DFT results

[vdW-DF2] β-cesium chloride: Voigt–Reuss–Hill shear modulus = 10.67 GPa, aggregate Young's modulus Y (VRH) = 27.69 GPa, elastic constant C11 = 52.94 GPa, elastic constant C12 = 7.61 GPa, elastic constant C44 = 6.10 GPa [measured: CsCl (CsCl structure, Pm-3m): Young's modulus = 25.17 GPa (polycrystal, 298 K, Voigt-Reuss-Hill average of single-crystal constants, from single-crystal elastic constants); CsCl (cubic, Pm-3m): shear modulus = 10 GPa (polycrystal, 293 K)]
[r2SCAN+D3(BJ)] carbon diselenide [Cmce]: enthalpy of formation = 0.66 eV per atom
[PBEsol+SOC] Gd2CN2O2 [P-3m1], (0001) biaxial strain, ε_∥ = +1.5%, ε_⊥ = 0: harmonic mean of the directional hole effective masses = 2.986 m_e, max. atomic spin moment m_s = 6.740 μB, maximum absolute local orbital moment = 0.016 μB
[DFT-r2SCAN] Fr4NaAg3S4 [C2/m], at p = 2 GPa: atomic volume = 32.3 Å³/atom
[MS0] Ga2Au2Sn [P3m1] (remark: doubtful): average DOS within approximately ±0.2 eV of the Fermi level = 0.408 states/eV per atom
[rev-vdW-DF2] PdTeI2 [P2_1/m] (remark: doubtful: this method may have relaxed the cell to another structure than the given one): atomic volume = 30.7 Å³/atom
[DFT (LDA)] Nb2Mo3N5 [P-6m2] (remark: doubtful: it includes the strain energy of another functional's geometry): enthalpy of formation = -1.04 eV per atom
[DFT-PBEsol] CuNi5Zn2 [I4/mmm]: enthalpy of formation = -0.12 eV per atom
[PET-OMat-S (machine-learned potential)] Ti2CuAl [Pmmm], (001) biaxial strain, ε = +1.5%: atomic volume = 15.5 Å³/atom
[PET-OMat-S (machine-learned potential)] Sc2N3 [P-3m1], constrained to the U2N3 lattice (remark: without LO-TO splitting): top zone-centre optical mode = 427 cm^-1
[vdW-DF3-opt1] strontium chloride [P6_3/mmc]: calculated lowest direct bandgap = 3.575 eV [measured: SrCl2 (Fm-3m): band gap = 7.5 eV (Cl K and L2)]
[DFT-PBEsol] Ba2CuO3 [Immm], (001) biaxial strain, ε = -0.8%: average DOS within approximately ±0.2 eV of the Fermi level = 0.118 states/eV per atom, energy relative to the unstrained structure = 1.248 meV per atom, average in-plane stress (tensile positive) = -1.319 GPa
[evGW0@r2SCAN] Cs2HgSe2 [C2/m]: calculated lowest direct bandgap = 3.649 eV [measured: Cs2HgSe2 (Pbam): optical gap = 3.0 eV (at an unstated temperature, by diffuse reflectance, on a powder)]
[DFT-HSE06] B2AsBi [R3m], constrained to the B2AsSb lattice: calculated lowest direct bandgap = 1.061 eV
[evGW0@r2SCAN] ZrSeTe [I2_12_12_1], under uniaxial strain of +1% in the [010] direction, other dimensions fixed: strong-absorption onset (α = 10 μm⁻¹) = 2.846 eV, reflectivity at 589 nm = 21.44 %, index of refraction at 589 nm = 2.725, extinction coefficient k at 589 nm = 0.000, index of refraction at 193 nm = 1.461, extinction coefficient k at 193 nm = 1.509
[CHGNet 0.3.0+D3(BJ) (machine-learned potential)] Bi2Se2Te [R3m], (0001) biaxial strain, ε = +3% (remark: doubtful: it relaxed to a cell whose proportions differ from the given one's by over 8%): atomic volume = 29.5 Å³/atom [measured: unstrained Bi2Se2Te (R-3m): volume = 29.43 Å³/atom (diffraction)]
[DFT-PBEsol] BaNiGe2 [Cmcm], constrained to the BaNiSn2 lattice: avg. NN distance r_NN = 2.807 Å, mean radius of the first coordination shell around the germanium site = 2.614 Å
[DFT-r2SCAN] K3AsP2 [C2/c]: atomic volume = 33.0 Å³/atom
[DFT-PBEsol] NbCo3 [I4/mmm]: atomic volume = 11.7 Å³/atom
[optB88-vdW] COTe [R3m], at p = 2 GPa: electron band mass = 0.82 m_e
[Stillinger-Weber (force field)] Hg5S3Se2 [Cm]: lowest zone-center optical phonon frequency (negative if imaginary) = 51.36 cm^-1
[PBEsol+DMFT] CoPd2Ni6 [C2/m]: largest long-lived d-shell local moment in the paramagnetic state = 1.614 μB, maximum equal-time d-shell moment = 1.879 μB, quasiparticle mass enhancement = 3.143
[SevenNet-0 (machine-learned potential)] rubidium hexafluoroiridate(V) [R-3m]: elastic constant C44 = 1.30 GPa, Poisson's ratio (Voigt–Reuss–Hill average) = 0.394
[DFT-r2SCAN] Mg2HfGeO6 [R3], R3 ordering, 23% unlike pairs: energy per atom referenced to the R3-ordered phase with 46% unlike pairs = 68.62 meV per atom
[LC-ωPBE] Al2NP [R3m], at p = 2 GPa: atomic volume = 14.4 Å³/atom
[DFT-PBEsol] YMgAsO [P4/nmm]: K_0 = 75 GPa
[DFT-PBEsol] CuAl4Sb4Te [Cm]: mean bond length between the Cu site and its 4 nearest neighbours = 2.559 Å
[DFT-PBEsol] Ba2Mg4CoPt [Amm2], Amm2 ordering, 67% unlike pairs: atomic volume = 25.2 Å³/atom
[WC] SrMgPt4Sn2 [R-3m]: average DOS within approximately ±0.2 eV of the Fermi level = 0.359 states/eV per atom
[DFT (LDA)] WTiSeS3, sheet (remark: doubtful: it includes the strain energy of another functional's geometry): enthalpy of formation = -0.96 eV per atom
[PET-OMat-S (machine-learned potential)] In6Al2Sb3As5 [R3m] (remark: without LO-TO splitting): top zone-centre optical mode = 343 cm^-1
[HSEsol] CrRu2MgZn [Pmmn], (100) biaxial strain, ε = +0.75%: atomic volume = 13.8 Å³/atom